SevenNet-0 (machine-learned potential) run on ZrSiO4 [Pmma] finished: formation energy = -2.94 eV/atom [lab value: ZrSiO4 (zircon, I41/amd): formation enthalpy -2033.4 kJ/mol (298 K)]
GFN1-xTB (tight binding) run on GeSi9C2 [P3m1, #156], +1.5% biaxial strain in the (0001) plane finished: volume = 19.1 Å³/atom
DFT (r2SCAN) run on MoCrCa2O8 [I-4m2, #119] (remark: doubtful) finished: formation energy = -2.61 eV/atom
rev-vdW-DF2 run on ZnMgCl4 [P-4m2, #115], +1% uniaxial strain along [110] finished: energy relative to the unstrained cell = 0.075 meV/atom, uniaxial stress, positive in tension = 0.127 GPa
rev-vdW-DF2 run on Hg5S3SeTe [Imm2, #44] (remark: doubtful: it includes the strain energy of another functional's geometry) finished: formation energy = -0.16 eV/atom
HSE06@PBE run on PbSnCs2Cl3Br3 [Pm, #6], at 4.5 GPa finished: calculated smallest direct gap = 1.727 eV
DFT (PBE) run on Ba2YRuO6 [Fm-3m] finished: magnetic moment = 0.30 μB/atom
PBE+D3(BJ) run on BiSbS2 [P3m1, #156], +3.6% biaxial strain in the (0001) plane, other dimensions held finished: mean distance to the nearest neighbour = 2.824 Å, shortest distance from S to its first shell of neighbours = 2.757 Å, longest distance from S to its first shell of neighbours = 3.033 Å
DFT-LDA run on MnBN2 [P-3m1, #164], at 8 GPa finished: density of states within about 0.2 eV of the Fermi level = 0.543 states/eV per atom
PET-OMat-S (machine-learned potential) run on NiNa2O2 [I4/mmm, #139] (remark: not the ground state) finished: volume = 14.5 Å³/atom [lab value: NiNa2O2 (Cmc21): volume 11.84 Å³/atom (diffraction)]
AM05 run on CoFe7 [Im-3m, #229], +2% biaxial strain in the (001) plane finished: density of states within about 0.2 eV of the Fermi level = 0.760 states/eV per atom, spin polarisation near the Fermi level = 21.13 %, largest spin moment on one atom = 2.474 μB
PBE0@PBE run on SnGe3S2Se2 [Pm, #6] finished: calculated band gap = 1.98 eV
MACE-MPA-0 (machine-learned potential) run on Zn3Hf [I4/mmm, #139] finished: lowest optical phonon at the zone centre (negative if imaginary) = 68.11 cm⁻¹
DFT (PBE) run on cubic cesium antimonide [Fm-3m, #225], -1% uniaxial strain along [110] (remark: doubtful) finished: hole mass (harmonic mean over directions) = 0.745 m_e
DFT (PBE) run on Be3Cd5Te8 [Cm, #8] finished: mean distance from the Be site to its 4 nearest neighbours = 2.528 Å
DFT (PBE) run on GaIn2P2Sb [I4mm, #107] finished: volume = 22.9 Å³/atom